Computed values

SevenNet-l3i5 (machine-learned potential) gives Mn2Co (space group P-3m1) (remark: doubtful) a lowest zone-center optical phonon frequency (negative if imaginary) of 56.60 cm⁻¹.
GGA-PBEsol gives rock-salt tin(II) telluride (+3% strain along [110], no Poisson relaxation) a strain energy per atom of 6.755 meV atom⁻¹ and a stress along the uniaxial loading direction (positive for tension) of 2.433 GPa.
WC predicts that TiAuCuZn (space group F4̄3m) has an average volume per atom of 14.6 Å³/atom.
rev-vdW-DF2 predicts that gold(I) iodide (space group C2/m) (remark: without LO-TO splitting) has a highest optical phonon frequency at Γ of 170 cm⁻¹.
r²SCAN gives GaIn₂BAs₄ (space group P3m1) a lowest zone-center optical phonon frequency (negative if imaginary) of 36.05 cm⁻¹.
LDA gives Ca₂PtAu₃ (space group R3̄m) an average volume per atom of 19.4 Å³/atom.
MACE-MPA-0 (machine-learned potential) gives Ru₃Al (space group Fm3̄m) a lowest zone-center optical phonon frequency (negative if imaginary) of 73.34 cm⁻¹.
GGA-PBEsol predicts that CdPtIn (space group F4̄3m) has a density of states N(E) averaged over approximately EF ± 0.4 eV of 0.415 states/eV per atom and a maximum zone-centre vibrational frequency of the computational cell of 162.4 cm⁻¹.
evGW@r²SCAN predicts that cubic double perovskite Ba₂ScTaO₆ has a calculated energy band gap of 5.68 eV. When it is measured, the band gap is 4.66 eV (powder, diffuse reflectance).
optPBE-vdW predicts that Ag2In (space group Immm) (remark: doubtful) has an average Fermi velocity of 11.58 10⁵ m/s.
HSE predicts that Pb7SnS8 (space group Fm-3m) has an average volume per atom of 26.3 Å³/atom.
HSE predicts that Mg3ZnTe4 (space group R-3m) has a calculated Eg^dir of 0.730 eV.
LDA gives lithium indium telluride (space group P3̄m1) (under uniaxial strain of +1.5% in the [112̄0] direction) an average volume per atom of 25.3 Å³/atom.
HSE gives In₃Se₂S₂ (space group C2/m) a lowest zone-center optical phonon frequency (negative if imaginary) of 57.45 cm⁻¹.
PBEsol+D3(BJ)+U predicts that ZnSnTeO₆ (space group P312) (in the CdSnTeO₆ lattice) has an average high-frequency dielectric constant of 4.367 and a direction-averaged n(0) of 2.090.
GFN1-xTB (tight binding) gives ordered In₀.₂₅Al₀.₇₅P₀.₅As₀.₅ (space group Amm2) (under uniaxial strain of +3.6% in the [100] direction) an average volume per atom of 22.8 Å³/atom.
r²SCAN predicts that Au₂AgZn (space group P4/mmm) (pressurized to 8 GPa) has a density of states N(E) averaged over approximately EF ± 0.2 eV of 0.250 states/eV per atom and an average Fermi velocity of 12.56 10⁵ m/s.
rVV10 predicts that ε-indium monoselenide (space group P6̄m2) (+3.38% shear, axes [11̄00] and [0001]) has a strain energy per atom of 1.016 meV atom⁻¹ and a shearing stress of 0.300 GPa.
GGA-PBEsol gives Al3B2As5 (space group R3m) a formation energy per atom of -0.05 eV/atom.
optB88-vdW gives Cs₃Bi₃Te₂SSe₃ (space group Cm) a formation energy per atom of -0.80 eV/atom.
vdW-DF2 predicts that SrRuTeO6 (space group P312) (at 20 GPa) has an average volume per atom of 12.8 Å³/atom.
GGA-PBEsol predicts that Ba₂AuTlO₄ (space group P4/mmm) has an average volume per atom of 19.4 Å³/atom.
GGA-PBEsol gives ordered Hg₀.₅Zn₀.₅SnTe₂ (space group C2/m) a lattice parameter along the a axis of 14.11 Å, a length of lattice vector b of 4.249 Å, a cell length c of 7.494 Å, a volumetric mass density of 7.632 g/cc, a mean NN distance of 2.939 Å and an interaxial angle β in the conventional cell of 100.9 °.
r²SCAN gives Zr2P2O (space group C2/m) (-2% biaxial strain in the (100) plane) a lowest zone-center optical phonon frequency (negative if imaginary) of 107.1 cm⁻¹.
HSE12 gives aluminium phosphate (space group Cmmm) (in the AlAsO₄ lattice) a calculated Eg^dir of 4.191 eV.
GFN1-xTB (tight binding) predicts that Ti₃NbC₄ (space group R3̄m) has a G_VRH of 146.7 GPa, a Young's modulus (Voigt–Reuss–Hill average) of 371.4 GPa, an elastic constant C11 of 464.1 GPa, an elastic constant C12 of 160.7 GPa, an elastic constant C13 of 178.1 GPa and an elastic constant C33 of 419.6 GPa. In experiments on Ti0.75Nb0.25C (alloy, Fm-3m), the Young's modulus is 497 GPa (nanoindentation).
r²SCAN gives NbV₃Ni₈ (space group Immm) an average bond length from V to its 10 closest atoms of 2.493 Å.
r²SCAN gives B₂AsN (space group P4̄m2) (+1% equibiaxial strain in (001)) a calculated energy band gap of 0.20 eV.
HSE gives IrNiGe₄ (space group P4/mmm) a calculated energy band gap of 0.00 eV.
HSE gives Na₃La₃S₃Te₂Se (space group Cm) (remark: doubtful) an average electron effective mass of 0.56 m_e.
HISS gives SbCrO₃ (space group R3c) (remark: doubtful) a calculated energy band gap of 4.85 eV.
GGA-PBEsol gives ordered Mg₀.₄Cd₀.₂Zn₀.₄O (space group R3m) a mh* (harmonic average over directions) of 0.586 m_e.